Calculated properties

YPdBi (space group F-43m, No. 216), with the lattice vectors of YNiBi by HSE06 → calculated energy band gap 0.36 eV [observed: unstrained YPdBi (F-43m): band gap 0.1 eV (4.6 K, scanning tunnelling spectroscopy)]
Ga2PAs (space group P3m1, No. 156), +1.6% isotropic strain within the (0001) plane by GFN1-xTB (tight binding) → softest optical mode frequency at q = 0 (negative if unstable) 59.05 cm-1
Hf2ZrTi2N5 (space group Imm2, No. 44), +0.8% isotropic strain within the (100) plane by PBE → calculated energy band gap 0.00 eV
AlB3N4 (space group Imm2), at 8 GPa by PBE+D3(BJ) → electron effective mass m* 0.42 mₑ
GdGaGe (space group P-6m2, No. 187) by MACE-MPA-0 (machine-learned potential) → V/N 21.2 Å³/atom
In2Sb2Se3Te3 (space group Imm2, No. 44) by r²SCAN → V/N 28.5 Å³/atom
CsCl-type RuAl, uniaxially strained by -4.5% along [001], zero transverse strain by PBEsol (remark: without LO-TO splitting) → highest Γ-point phonon frequency 355 cm-1
Mn3SnN (space group R-3m), +1% biaxial strain in the (0001) plane by LAK → net spin moment 0.00 μB/atom [observed: unstrained Mn3SnN (perovskite, Pm-3m): saturation moment per atom 0.396 μB (ferromagnetic, per Mn atom)]
Mg12LuMn4Al12 (space group I-42m, No. 121) by PBE → V/N 18.6 Å³/atom
ZrTiSe4 (space group P-3m1, No. 164), with the lattice vectors of ZrTiS4 by PBE → calculated energy band gap 0.00 eV
CoNiF4 (space group Cmmm), +3.6% shear strain between [001] and [010] by PBE → net spin moment 0.17 μB/atom
Ag2TaNbO6 (space group R3, No. 146), +2.4% isotropic strain within the (0001) plane by HSE06@PBE → calculated energy band gap 3.79 eV
zinc-blende ScN, at p = 4.5 GPa by PBE0 → calculated Eg^dir 4.383 eV [observed: ScN (rock-salt, Fm-3m) at ambient pressure: smallest direct gap 2.1 eV]
BaSrO2 (space group R-3m, No. 166), sheared by +1.5% between the [0001] and [11-20] axes by PET-MAD-S 1.6 (machine-learned potential) → softest optical mode frequency at q = 0 (negative if unstable) 75.57 cm-1
La2ScAlO6 (space group R-3, No. 148) by PBE0 → calculated Eg^dir 6.931 eV
GaAl2As3 (space group I-4m2, No. 119) by PET-MAD-S 1.6 (machine-learned potential) → Debye temperature from elastic constants 358.1 K
Ga2AlP3 (space group P3m1, No. 156), biaxially strained by +1% in the (11-20) plane, cell otherwise fixed by PBE → total energy per atom referenced to zero strain 2.314 meV per atom, average in-plane stress (tensile positive) 1.875 GPa
BaPbZrNbO6 (space group P4/nmm) by PBEsol → crystallographic density Dx 7.466 g/cm^3, mean NN distance 2.197 Å, lattice parameter along the a axis 5.813 Å, c 8.222 Å
LiAl3 (space group P63/mmc, No. 194) by optB86b-vdW (remark: doubtful) → DOS near EF (about ±0.2 eV) 0.351 states/eV per atom
AlCu (space group P4/mmm, No. 123) by PBE → DOS near EF (about ±0.4 eV) 0.327 states/eV per atom, energy relative to the R-3m ordering -29.46 meV per atom
Nb2TiVS8 (space group Cm, No. 8) by PBEsol → DOS near EF (about ±0.4 eV) 0.468 states/eV per atom, electron spin polarization in an energy window around EF 15.19 %, maximum local spin moment 0.669 μ_B
Cu3Sc2AlO6 (space group C2/m), on the lattice of Cu3In2AlO6 by mBJ → calculated Eg^dir 2.231 eV
ScV5Ge5 (space group C2/m) by PBE → maximum local spin moment 0.010 μ_B
HfSeTe, nanosheet by PBEsol → work function φ 4.81 eV